{"compound": "Ge3N4", "space_group": "I-43d", "method": "PBEsol", "average volume per atom [A^3/atom]": 11.3}
{"compound": "HgZnSeTe", "space_group": "R3m", "system": "-1% biaxial strain in the (10-10) plane", "method": "PBEsol", "average volume per atom [A^3/atom]": 28.1}
{"compound": "orthorhombic Hf₃Zr", "space_group": "Pmm2", "system": "ε_biax = -1.2% in the (010) plane", "method": "PET-OMat-S (machine-learned potential)", "average volume per atom [A^3/atom]": 22.3}
{"compound": "trigonal TaMoS₃Te", "space_group": "P3m1", "method": "rev-vdW-DF2", "electronic DOS in a window of about ±0.2 eV centered on the Fermi energy [states/eV per atom]": 0.745}
{"compound": "rhombohedral AuBiAsBr", "space_group": "R3m", "system": "uniaxial strain ∥ [11̄00]: -1.6%", "method": "PBE+D3(BJ)", "average volume per atom [A^3/atom]": 27.0}
{"compound": "hexagonal Pb₂CGe", "space_group": "P6₃mc", "method": "PET-OMat-S (machine-learned potential)", "remark": "without LO-TO splitting", "maximum zone-center phonon frequency (no LO-TO splitting) [1/cm]": 404}
{"compound": "cubic KInSn", "space_group": "F4̄3m", "method": "PET-OMAD-S (machine-learned potential)", "longitudinal wave speed cL in a polycrystal [km/s]": 3.128, "transverse wave speed cT in a polycrystalline solid [km/s]": 1.739, "Debye temperature ΘD from the average sound velocity [K]": 180.8}
{"compound": "rhombohedral silver chromium diselenide (AgCrSe₂)", "space_group": "R3m", "system": "ferromagnetic order", "method": "WC", "remark": "doubtful: it includes the strain energy of another functional's geometry", "formation energy per atom [eV per atom]": -0.32}
{"compound": "hexagonal boron arsenide (BAs)", "space_group": "P6₃/mmc", "system": "ε_biax = -3% in the (0001) plane", "method": "LDA", "remark": "without LO-TO splitting", "maximum zone-center phonon frequency (no LO-TO splitting) [1/cm]": 952, "experiment": "unstrained BAs (zinc blende, F-43m): highest zone-centre phonon 697.7 cm⁻¹ (single crystal, Raman spectroscopy)"}
{"compound": "Cr3Si-type Nb₃Sb", "method": "rev-vdW-DF2", "average volume per atom [A^3/atom]": 18.5, "experiment": "volume 18.24 Å³/atom (diffraction)"}
{"compound": "monoclinic Au₂BiSbS₄", "space_group": "Cc", "system": "uniaxially strained by +1.5% along [001], zero transverse strain", "method": "PBE", "⟨dNN⟩ [angstrom]": 2.396, "smallest first-neighbour distance of bismuth [angstrom]": 2.540, "longest Bi bond length in the first coordination shell [angstrom]": 2.920}
{"compound": "trigonal Si₃C₂Ge", "space_group": "P3m1", "method": "PET-MAD-S 1.6 (machine-learned potential)", "Hill shear modulus [GPa]": 80.56, "Hill-averaged Young's modulus [GPa]": 204.6, "single-crystal elastic constant C11 [GPa]": 238.8, "single-crystal elastic constant C12 [GPa]": 60.58, "single-crystal elastic constant C13 [GPa]": 113.3, "single-crystal elastic constant C33 [GPa]": 313.4}
{"compound": "tetragonal Cs₂PbZnBr₆", "space_group": "I4/m", "method": "PBE+D3", "theoretical Eg (direct) [eV]": 2.289}
{"compound": "CrMnSi2", "space_group": "P21", "system": "+3% uniaxial strain along [010], other dimensions held", "method": "PBE", "net magnetization [μ_B/atom]": 0.58}
{"compound": "trigonal BaBeS₂", "space_group": "P3m1", "method": "PBEsol", "formation energy per atom [eV per atom]": -1.01}
{"compound": "NaCl-type lithium bromide", "system": "pressurized to 0.5 GPa", "method": "PBEsol", "me* [m_0]": 0.34}
{"compound": "tetragonal CoNiSnSi", "space_group": "P4mm", "system": "ε_biax = -0.5% in the (001) plane", "method": "r2SCAN", "average volume per atom [A^3/atom]": 13.6}
{"compound": "orthorhombic strontium titanium oxide (SrTiO₃)", "space_group": "Imma", "system": "ε_biax = -0.8% in the (001) plane", "method": "LDA", "me* [m_0]": 0.56, "experiment": "SrTiO3 (phase not stated): electron mass 5.1 m_e (7.5e+19 carriers per cm³, 4.2 K, density-of-states, all ellipsoids, n-type hydrogen-reduced, magnetic susceptibility)"}
{"compound": "trigonal PbTiN₂", "space_group": "P3m1", "method": "r2SCAN+rVV10", "theoretical bandgap [eV]": 0.61}
{"compound": "trigonal In₄PSb₃", "space_group": "P3m1", "system": "+1.6% (0001) biaxial strain, out-of-plane dimension fixed", "method": "PBEsol", "electronic DOS in a window of about ±0.2 eV centered on the Fermi energy [states/eV per atom]": 0.060, "elastic strain energy [meV/atom]": 5.482, "⟨σ∥⟩ (tension positive) [GPa]": 1.643}
{"compound": "CuPt-ordered Ga₂PAs", "system": "ε_biax = +2% in the (0001) plane", "method": "GFN1-xTB (tight binding)", "remark": "without LO-TO splitting", "maximum zone-center phonon frequency (no LO-TO splitting) [1/cm]": 301}
{"compound": "cubic platinum (Pt)", "space_group": "Fm3̄m", "method": "GFN1-xTB (tight binding)", "average volume per atom [A^3/atom]": 17.3, "experiment": "volume 15.09 Å³/atom (diffraction)"}
{"compound": "CoPdNi", "space_group": "P3m1", "system": "-3% biaxial strain in the (11-20) plane", "method": "SevenNet-0 (machine-learned potential)", "average volume per atom [A^3/atom]": 12.3}
{"compound": "sphalerite zinc telluride", "system": "uniaxial strain ∥ [110]: -1.5%", "method": "PBE", "remark": "doubtful", "orientationally averaged electronic relative permittivity εr,∞": 9.097, "experiment": "unstrained ZnTe (sphalerite, F-43m): electronic permittivity 7.28"}
{"compound": "patronite vanadium tetrasulfide", "space_group": "C2/c", "method": "LDA", "formation energy per atom [eV per atom]": -0.80}
{"compound": "orthorhombic K₂Sr₈Si₃S₅", "space_group": "Fmm2", "system": "pressurized to 0.5 GPa", "method": "PBE+SOC", "remark": "doubtful: the average over energy may be far from the value at the Fermi level itself, and can even change the other way", "electronic DOS in a window of about ±0.4 eV centered on the Fermi energy [states/eV per atom]": 0.470}
{"compound": "Cs2SnI6", "space_group": "Fm-3m", "method": "MACE-MPA-0+D3(BJ) (machine-learned potential)", "Hill shear modulus [GPa]": 4.89, "Hill-averaged Young's modulus [GPa]": 12.94, "single-crystal elastic constant C11 [GPa]": 15.69, "single-crystal elastic constant C12 [GPa]": 10.44, "single-crystal elastic constant C44 [GPa]": 7.41, "ν_VRH": 0.323}
{"compound": "orthorhombic ScInN₂", "space_group": "Pmmn", "method": "PBEsol", "orientationally averaged electronic relative permittivity εr,∞": 9.560, "long-wavelength refractive index n∞ averaged over polarisation directions": 3.092}
{"compound": "tetragonal La₂Pd₂Bi", "space_group": "P4/mbm", "method": "PET-MAD-S 1.6 (machine-learned potential)", "remark": "without LO-TO splitting", "maximum zone-center phonon frequency (no LO-TO splitting) [1/cm]": 147}
{"compound": "orthorhombic SnSiO₄", "space_group": "Cmmm", "system": "+2.4% (010) biaxial strain, out-of-plane dimension fixed", "method": "MACE-MPA-0 (machine-learned potential)", "remark": "without LO-TO splitting", "maximum zone-center phonon frequency (no LO-TO splitting) [1/cm]": 781}
{"compound": "orthorhombic Ba₄HfZrTi₂O₁₂", "space_group": "Amm2", "system": "ε_biax = +1% in the (100) plane", "method": "PBE", "average volume per atom [A^3/atom]": 14.4}
{"compound": "Cu2CoMnO4", "space_group": "I-4m2", "method": "PBEsol", "average volume per atom [A^3/atom]": 9.4}